orthorhombic Mg3Sb2As2P2 (space group Cmm2), +0.5% uniaxial strain parallel to [010]
functional: r2SCAN
calculated energy gap: 0.00 eV

ordered W0.5Mo0.5Te2, 2D slab
functional: PBE
total density of states (TDOS) at EF: 0.187 states/eV per atom

tetragonal niobium phosphide NbP (space group I41md), -1% uniaxial strain parallel to [001]
functional: PBEsol
elastic strain energy: 1.230 meV/atom
longitudinal stress in uniaxial tension (+) or compression (−): -2.436 GPa

zinc-blende CdS (space group F-43m), -3% uniaxial strain parallel to [001]
functional: PBEsol
crystallographic density Dx: 4.859 g/cm3
average nearest-neighbor distance: 2.523 Å
shortest Cd nearest-neighbour distance: 2.523 Å
longest Cd bond length in the first coordination shell: 2.523 Å
mean transverse strain ε_trans: 1.290 %
observed: unstrained CdS (cubic, F-43m): density = 4.82 g/cm³

In7P5As2 (space group C2), C2 order with 43% unlike pairs
functional: PBE
remark: doubtful: it includes the strain energy of another functional's geometry
heat of formation: -0.25 eV/atom

monoclinic WMo3S6Se2 (space group Pm), uniaxial [010] strain of +1%, laterally clamped
functional: PBE+D3(BJ)
directional harmonic mean hole mass ⟨1/mh*⟩⁻¹: 0.739 m_e
elastic strain energy: 1.069 meV/atom
longitudinal stress in uniaxial tension (+) or compression (−): 2.144 GPa

cubic sodium bismuth fluoride NaBiF6 (space group Fm-3m)
functional: LDA
volume per atom: 18.3 Å^3/atom
observed: NaBiF6 (R-3): volume = 16.36 Å³/atom (diffraction)

monoclinic ordered GaAs0.5P0.5 (space group Cm), +2% uniaxial strain parallel to [001]
functional: PBEsol
directional harmonic mean hole mass ⟨1/mh*⟩⁻¹: 0.160 m_e
elastic strain energy: 3.981 meV/atom
longitudinal stress in uniaxial tension (+) or compression (−): 3.086 GPa

fcc Ni, without spin polarization
functional: LDA
remark: doubtful
density of states within about 0.4 eV of the Fermi energy: 2.177 states/eV per atom

tetragonal Ni-Cu-Al compound Ni3Cu2Al5 (space group P4/mmm), +3% uniaxial strain parallel to [110]
functional: PBEsol
remark: doubtful
elastic strain energy: 5.768 meV/atom

ordered SnSe0.5Te0.5, 2D slab, +3% in-plane biaxial strain
functional: PET-OMAD-S (machine-learned potential)
elastic strain energy: 17.31 meV/atom
mean normal membrane stress (tension positive): 1.819 N/m

orthorhombic Au-Ag compound AuAg3 (space group Cmmm), -1.5% uniaxial strain parallel to [001]
functional: PBE
volume per atom: 17.7 Å^3/atom